DFT results

FePd2Cu (space group P4/mmm, no. 123) by DFT (PBEsol) -> formation energy per atom -0.08 eV atom⁻¹
Sc2HfZr3Al6 (space group Imm2) by DFT (PBEsol) -> formation energy per atom -0.44 eV atom⁻¹
SnGe4C2Si (space group I-4, no. 82) by hybrid DFT (HSE06) -> formation energy per atom 0.49 eV atom⁻¹
kagome-staircase Ni3V2O8 by TM (remark: doubtful: it includes the strain energy of another functional's geometry) -> formation energy per atom -1.71 eV atom⁻¹
Ag3In2Sn2 (space group C2/m, no. 12) by PET-MAD-S 1.6 (machine-learned potential) -> formation energy per atom 0.06 eV atom⁻¹
HfMo2S6 (space group P-31m, no. 162) by r²SCAN+D3(BJ) -> formation energy per atom -1.06 eV atom⁻¹
wulfenite (PbMoO4) (space group I41/a) by MS2 (remark: doubtful: it includes the strain energy of another functional's geometry) -> formation energy per atom -1.77 eV atom⁻¹ [experiment: formation enthalpy -1051.9 kJ/mol (wulfenite, 298.15 K)]
ScGa2F9 (space group P-3m1, no. 164) by hybrid DFT (HSE06) (remark: doubtful: it includes the strain energy of another functional's geometry) -> formation energy per atom -3.25 eV atom⁻¹
Sc4As3Se (space group Pm-3m, no. 221) by DFT (PBEsol) -> formation energy per atom -1.53 eV atom⁻¹
ScZr2Fe (space group Pnma, no. 62) by r²SCAN-L (remark: doubtful: it includes the strain energy of another functional's geometry) -> formation energy per atom -0.05 eV atom⁻¹
Cs3Au2I (space group P4/mmm) by DFT (PBEsol) -> formation energy per atom -0.67 eV atom⁻¹
YPtAg2 (space group I4/mmm, no. 139) by hybrid DFT (HSE06) (remark: doubtful: it includes the strain energy of another functional's geometry) -> formation energy per atom -0.64 eV atom⁻¹
MoTe2 (space group P21/m, no. 11) by rev-vdW-DF2 (remark: doubtful: it includes the strain energy of another functional's geometry) -> formation energy per atom -0.16 eV atom⁻¹ [experiment: formation enthalpy -84 kJ/mol (powder, 298.15 K, quoted from O'Hare and Hope)]
FeRu3CoNi2 (space group Amm2, no. 38) by PET-OMat-S (machine-learned potential) -> formation energy per atom 0.13 eV atom⁻¹
SrWGaO5 (space group C2/c, no. 15) by DFT (PBEsol) -> formation energy per atom -2.35 eV atom⁻¹
AuInSb (space group P3m1) by hybrid DFT (HSE06) (remark: doubtful: it includes the strain energy of another functional's geometry) -> formation energy per atom -0.04 eV atom⁻¹